HSE06 run on Sb₂PoTe₂ (#166) finished: calculated minimum vertical gap between the valence and conduction bands = 0.08 eV
HSE06 run on Sr2GaNbO6 (R-3) finished: calculated minimum vertical gap between the valence and conduction bands = 5.00 eV; vs lab value: Sr2GaNbO6 (I4/m): band gap = 3.8 eV (powder, diffuse reflectance)
HSE06 run on Mn₂KAsSe (#107) finished: calculated minimum vertical gap between the valence and conduction bands = 1.88 eV
HSE06 run on BaO (#216) finished: calculated minimum vertical gap between the valence and conduction bands = 4.89 eV, density = 4.93 g/cm³, energy above the lowest-energy combination of other phases = 53 meV per atom; vs lab value: BaO (NaCl type, Fm-3m): smallest direct gap = 3.98 eV (single crystal, 2 K, direct gap at X point); BaO (halite type, Fm-3m): density = 6.02 g/cm³
HSE06 run on TiMgSb₂O₆ (#160) finished: calculated minimum vertical gap between the valence and conduction bands = 4.22 eV, calculated Eg (with SOC) = 4.08 eV
HSE06 run on CrF₆ (#148) finished: calculated minimum vertical gap between the valence and conduction bands = 3.46 eV
HSE06+D3 run on SnNH₂F (#11) finished: calculated minimum vertical gap between the valence and conduction bands = 3.36 eV, density = 4.39 g/cm³
HSE06 run on chalcopyrite GaAgS₂ finished: calculated minimum vertical gap between the valence and conduction bands = 2.25 eV; vs lab value: band gap = 2.58 eV
HSE06 run on mackinawite (FeS) (#129) finished: calculated minimum vertical gap between the valence and conduction bands = 1.97 eV; vs lab value: FeS (P-62c): band gap = 0.1 eV (p-type)
HSE06 run on MoHgO₄ (#15) finished: calculated minimum vertical gap between the valence and conduction bands = 3.80 eV
r2SCAN run on Ca₂NaSbTe₄ (#8) finished: calculated minimum vertical gap between the valence and conduction bands = 1.64 eV
r2SCAN run on chalcopyrite GaCuSe₂ (#122) finished: calculated minimum vertical gap between the valence and conduction bands = 0.57 eV; vs lab value: band gap = 1.68 eV (bulk)
HSE06 run on MoTiHg₃O₂F₈ (#1) finished: calculated minimum vertical gap between the valence and conduction bands = 3.42 eV
r2SCAN run on tetragonal perovskite CdRbF₃ finished: calculated minimum vertical gap between the valence and conduction bands = 4.00 eV
HSE06 run on In₂Se₅ (#87) finished: calculated minimum vertical gap between the valence and conduction bands = 2.16 eV
HSE06 run on rutile PtO₂ finished: calculated minimum vertical gap between the valence and conduction bands = 0.62 eV